pyrochlore Lu₂V₂O₇, at 12 GPa | r2SCAN meta-GGA | lattice parameter along the a axis: 9.738 Å | density ρ: 8.111 g cm⁻³ | avg. NN distance r_NN: 1.958 Å | shortest Lu–X distance (X in the first shell): 2.108 Å | d_max from Lu to its first coordination shell: 2.108 Å | relative change in volume ΔV/V_0: -4.797 %; vs experiment: Lu2V2O7 (Fd-3m) at ambient pressure: a = 9.933 Å (X-ray diffraction)
Ba2 La1 O6 Ta1 (No. 148), +0.8% uniaxial strain along [1-100] | HSE06 hybrid DFT (remark: doubtful: the cells may differ in a second way, such as a distortion that only some of them made, so their differences needn't come from the stated change) | shortest Ba–X distance (X in the first shell): 2.703 Å | d_max from Ba to its first coordination shell: 2.784 Å
Ag1 La1 Mg2 (No. 216) | r2SCAN meta-GGA | formation energy from the elements: -0.20 eV per atom
Ag1 Pt1 (No. 194) | DFT (PBEsol) | ρ(300 K): 4.2 uOhm cm
SrCaPb2O6 (Pmc21) | HSE06 hybrid DFT | calculated direct gap E_g,dir: 1.595 eV | shear modulus (VRH average): 59.42 GPa | polycrystalline Young's modulus (Hill): 155.0 GPa | VRH Poisson's ratio: 0.304 | polycrystalline P-wave velocity: 5.295 km/s | speed of sound (shear waves, polycrystal): 2.808 km/s
Al1 As2 Ga5 P4 (No. 156), -1% uniaxial strain along [11-20] | HSE06 hybrid DFT | average volume per atom: 21.4 Å^3/atom
Co2 Fe1 Si1 (No. 225) | PET-OMat-S (machine-learned potential) (remark: without LO-TO splitting) | highest Γ-point phonon frequency: 297 cm⁻¹
Ti3Fe (Immm) | PET-OMat-S (machine-learned potential) (remark: without LO-TO splitting) | highest Γ-point phonon frequency: 293 cm⁻¹
As1 K2 Li1 (No. 160) | HSEsol | min. optical phonon freq. at Γ (imag. as negative): 104.2 cm⁻¹
Co1 Cu2 Ir1 S4 (No. 6) | DFT-LDA | formation energy from the elements: -0.38 eV per atom
Rh1 Sn1 V1 (No. 216) | PBEsol+DMFT | maximum dynamically screened moment of a d shell in the paramagnetic state: 0.116 μ_B | instantaneous d-shell moment (maximum over sites): 1.993 μ_B
F3 Li3 Mo1 O3 (No. 146), +2% biaxial strain in the (0001) plane | r2SCAN meta-GGA | strain perpendicular to the (0001) plane: -0.951 %
C1 La1 N2 O2 Y1 (No. 156) | r2SCAN meta-GGA | formation energy from the elements: -2.41 eV per atom
IrS2 (P42/mnm) | rSCAN | DOS near E_F (about ±0.2 eV): 0.873 states/eV per atom
Ge1 O8 Zr3 (No. 47) | HSE06 hybrid DFT | electron effective mass: 0.39 m_0
VHfMoC3 (P-3m1) | HSE06 hybrid DFT | DOS near E_F (about ±0.4 eV): 0.328 states/eV per atom